According to LDA, Sb substituting for Hg in HgTe (F-43m) (25% Sb) has a reflectance at 589 nm of 37.68 %, a refractive index at 589 nm of 2.683 and an extinction coefficient at 193 nm of 1.878.

At the HSE06 level, neutral tin on the zirconium site in a sheet of ZrSnS4 (periodic cell with 36 atoms) shows an ionization energy of 7.32 eV.

At the PBEsol level, Hf3Cu (P4/mmm, No. 123) shows a density of states within about 0.4 eV of the Fermi level of 0.869 states/eV per atom.

At the HSE12s level, Na2Fe2OSe2(100) (I4/mmm, No. 139) (8.0 Å thick layer) shows a magnetic moment of 1.14 μB per atom.

According to MACE-MPA-0 (machine-learned potential), Ag3PSe4(100) (Pmn21, No. 31) (15.7 Å thick layer) has a surface energy of 0.22 J/m².

At the r²SCAN+D3(BJ) level, a free-standing 2D crystal of Al2Si2P3Br3 (P31m, No. 157) (4-layer-thick film) (remark: doubtful) shows an ionization energy of 6.37 eV.

At the r²SCAN+D3(BJ) level, Pt3TeSe3S2 (Cm, No. 8) shows a volume of 21.2 Å³ per atom.

At the MACE-MPA-0 (machine-learned potential) level, Ti2W2C3(001) (C2/m, No. 12) (5.1 Å thick layer) shows a surface energy of 2.83 J/m².

At the HSE06 level, a (100) film of YAuCuSi2 (about 10 Å thick) shows a work function of 4.22 eV.

According to r²SCAN, Li2HCl (R-3m, No. 166) has a formation energy of -1.19 eV per atom.

According to HSE06, Hf4VGa3(100) (I4/mcm, No. 140) (10.4 Å thick layer) has a calculated band gap of 0.00 eV.

At the r²SCAN+D3(BJ) level, HfNb2Se6 (C2/m) shows a mean spacing of the layers of 6.197 Å.

According to HSE06, SiN2 (Pa-3) has a lattice constant a of 4.419 Å. Measurements on it find a = 4.437 Å.

At the r²SCAN level, the (010) surface of Mn2TiSe4 (Cm) (3.5 Å film) shows a surface energy of 0.19 J/m².

At the HSE06 level, Ca3Mg4Y2(10-11) (P-3m1, No. 164) (12.9 Å thick layer) (remark: doubtful: it includes the strain energy of another functional's geometry) shows a surface energy of 0.77 J/m².

According to PBEsol, LaAuZn2Si(010) (Imm2, No. 44) (12.7 Å thick layer) has a work function of 3.79 eV.

At the r²SCAN+SOC level, a gold substitutional on ruthenium in L12 NbRu3 (Pm-3m, No. 221) (1/24 substitution) shows a density of states within about 0.4 eV of the Fermi level of 0.987 states/eV per atom.

According to r²SCAN, TiNb2N3 (P-6m2, No. 187) has a lattice constant a of 2.936 Å and a lattice constant c of 8.425 Å.

According to PET-OMat-S (machine-learned potential), Ca2Pd2Au3(001) (C2/m, No. 12) (12.8 Å thick layer) has a surface energy of 0.95 J/m².

According to PBEsol, CrAl(010) (Pnma, No. 62) (4.1 Å thick layer) (remark: doubtful) has a calculated band gap of 0.00 eV.

At the LDA level, LiFe2P2 (Fmmm) shows a density of states within about 0.4 eV of the Fermi level of 0.630 states/eV per atom.

At the r²SCAN+SOC level, SrAg2Al5 (Immm) shows a density of states within about 0.4 eV of the Fermi level of 0.275 states/eV per atom.

According to MS1, La5NS4 (I4/mmm, No. 139) has a calculated band gap of 0.00 eV.

According to HSE06, a potassium substitutional on strontium in Sr2ScPd7P3 (I-4m2, No. 119) (1/4 substitution) has a density of states within about 0.4 eV of the Fermi level of 0.340 states/eV per atom.